First-principles data

Q: What does LDA give for ε-FeSi-type NiSi (biaxial ε∥ = -1.6%, (001) plane)?
A: The cell volume per atom is 11 A^3/atom.
When unstrained NiSi (Pnma) is measured, the volume is 12.15 Å³/atom (diffraction).

Q: What does rev-vdW-DF2 give for CrPtTe4 (P2/m) (at p = 4 GPa)?
A: The cell volume per atom is 24 A^3/atom.